{"formula": "FeSi4P4", "sg": "P1", "xc": "GW (G₀W₀@r2SCAN)", "calculated energy band gap [eV]": 1.41, "experiment": "band gap 1.18 eV (powder, diffuse reflectance)"}
{"formula": "Bi4Mn6O19", "sg": "I23", "xc": "HSE06 hybrid DFT", "calculated energy band gap [eV]": 0.14}
{"formula": "Fr2RbZnF6", "sg": "Fm-3m", "xc": "HSE06 hybrid DFT", "calculated energy band gap [eV]": 0.85}
{"formula": "Y5Ru2O12", "sg": "C2/m", "xc": "HSE06 hybrid DFT", "calculated energy band gap [eV]": 2.25}
{"formula": "Cs2LiCdF6", "sg": "Fm-3m", "xc": "HSE06 hybrid DFT", "calculated energy band gap [eV]": 0.27}
{"formula": "AgCuGa2Te2Se2", "sg": "C2", "xc": "GW (G₀W₀@r2SCAN)", "calculated energy band gap [eV]": 1.29}
{"formula": "Lu5Ru2O12", "sg": "C2/m", "xc": "HSE06 hybrid DFT", "calculated energy band gap [eV]": 1.40}
{"formula": "RbCeCdSe3", "sg": "Cmcm", "xc": "HSE06 hybrid DFT", "calculated energy band gap [eV]": 3.00}
{"formula": "SmVO3", "sg": "P21/c", "xc": "HSE06 hybrid DFT", "remark": "4f levels left out", "calculated energy band gap [eV]": 2.79}
{"formula": "BaCuTeF", "sg": "P4/nmm", "case": "on the r2SCAN structure", "xc": "G₀W₀@r2SCAN, plus r2SCAN's shift by spin-orbit coupling", "calculated energy band gap [eV]": 2.06, "experiment": "band gap 2.3 eV (P4/nmm, 298 K, bulk)"}
{"formula": "Li6AgBr8", "sg": "Fm-3m", "xc": "HSE06 hybrid DFT", "calculated energy band gap [eV]": 0.17}
{"formula": "Rb6Cl5", "sg": "C2/m", "xc": "HSE06 hybrid DFT", "calculated energy band gap [eV]": 0.72}
{"formula": "Fr3BiF7", "sg": "Cm", "xc": "HSE06 hybrid DFT", "calculated energy band gap [eV]": 1.33}
{"formula": "MnP4", "sg": "Cc", "xc": "GW (G₀W₀@r2SCAN)", "calculated energy band gap [eV]": 0.87, "experiment": "MnP4 (monoclinic 8-layer (8L), C2/c): band gap 0.28 eV (single crystal, thermal gap, twice the resistivity activation energy, resistivity vs temperature)"}
{"formula": "Rb8Br3Cl4", "sg": "C2/m", "xc": "r2SCAN+rVV10", "calculated energy band gap [eV]": 0.53}
{"formula": "Fe3S8", "sg": "R-3", "xc": "HSE06 hybrid DFT", "calculated energy band gap [eV]": 0.75}
{"formula": "orthorhombic perovskite LaYO3", "xc": "GW (G₀W₀@r2SCAN)", "calculated energy band gap [eV]": 6.92}
{"formula": "K3Ce3TiS8", "sg": "R-3m", "xc": "HSE06 hybrid DFT", "calculated energy band gap [eV]": 2.11}
{"formula": "tetragonal CsAuBr3 perovskite", "case": "on the r2SCAN+rVV10 structure", "xc": "r2SCAN+DMFT at 600 K, paramagnetic", "calculated energy band gap [eV]": 0.50, "experiment": "band gap 1.6 eV (optical measurement)"}
{"formula": "Cu2CdGeTeS3", "sg": "Cm", "xc": "GW (G₀W₀@r2SCAN)", "calculated energy band gap [eV]": 1.16}
{"formula": "Mn(SO4)2", "sg": "P-1", "xc": "HSE06 hybrid DFT", "calculated energy band gap [eV]": 2.59}
{"formula": "USb2O6", "sg": "C2/m", "xc": "GW (G₀W₀@r2SCAN)", "calculated energy band gap [eV]": 2.93}
{"formula": "NdCrO4", "sg": "I41/amd", "xc": "HSE06 hybrid DFT", "remark": "4f levels left out", "calculated energy band gap [eV]": 2.21}
{"formula": "wurtz-stannite Cu2HgSiSe4", "xc": "GW (G₀W₀@r2SCAN)", "calculated energy band gap [eV]": 0.91}
{"formula": "BaAg2SnSe4", "sg": "I222", "xc": "GW (G₀W₀@r2SCAN)", "calculated energy band gap [eV]": 1.16, "experiment": "band gap 1.42 eV (orthorhombic)"}
{"formula": "AuPS4", "sg": "P-1", "xc": "GW (G₀W₀@r2SCAN)", "calculated energy band gap [eV]": 2.30}
{"formula": "Rb3Ce2MgS6", "sg": "C2/m", "xc": "HSE06 hybrid DFT", "calculated energy band gap [eV]": 1.45}
{"formula": "Ba2Cu3RhF12", "sg": "R-3m", "xc": "HSE06 hybrid DFT", "calculated energy band gap [eV]": 0.19}
{"formula": "K3Fe2Br8", "sg": "P-1", "xc": "HSE06 hybrid DFT", "calculated energy band gap [eV]": 0.87}
{"formula": "CuAlTe2", "sg": "I-42d", "xc": "GW (G₀W₀@r2SCAN)", "calculated energy band gap [eV]": 2.46, "experiment": "band gap 2.06 eV (approximate)"}
{"formula": "Cu2Ga2Se3S", "sg": "C2", "xc": "GW (G₀W₀@r2SCAN)", "calculated energy band gap [eV]": 1.54, "experiment": "CuGaS0.5Se1.5 (alloy, I-42d): band gap 1.87 eV (experimental value quoted from Samanta)"}
{"formula": "Sr4Cr3O10", "sg": "Cmce", "xc": "r2SCAN+U", "calculated energy band gap [eV]": 0.47}